We ran DFT-PBE on m-zirconium dioxide and found that its calculated bandgap energy is 3.60 eV. Experiment gives it a band gap of 5.83 eV (monoclinic, direct).
When niobium(V) oxide (Nb2O5) [P2/m] (uniaxial strain ε = -2% along [010]) is calculated with HSE06@PBE, the calculated bandgap energy is 3.80 eV. As measured, unstrained Nb2O5 (monoclinic, P2/m) has a band gap of 3.1 eV (powder, diffuse reflectance spectroscopy).
When Si7C9 [Pmm2] (P = 2 GPa) is calculated with rVV10, the calculated bandgap energy is 0.00 eV.
When cubic perovskite ScLaO3 [Pm-3m] (on the lattice of ScInO3) is calculated with DFT-HSE06, the calculated bandgap energy is 4.21 eV. Experiment gives unstrained ScLaO3 (Pnma) a band gap of 6.0 eV (onset of optical conductivity).
We ran DFT-r2SCAN on ZnPbSSe [P-6m2] and found that its calculated bandgap energy is 0.00 eV.
We ran DFT-PBEsol on Cs2AgInCl6 double perovskite [Fm-3m] and found that its calculated bandgap energy is 0.79 eV.
When NbSbO5 [Cc] (under biaxial strain of -0.8% in the (001) plane) is calculated with HSE06@PBE, the calculated bandgap energy is 3.84 eV.
When ReSnTe4 [P2/m] is calculated with DFT (LDA), the calculated bandgap energy is 0.00 eV.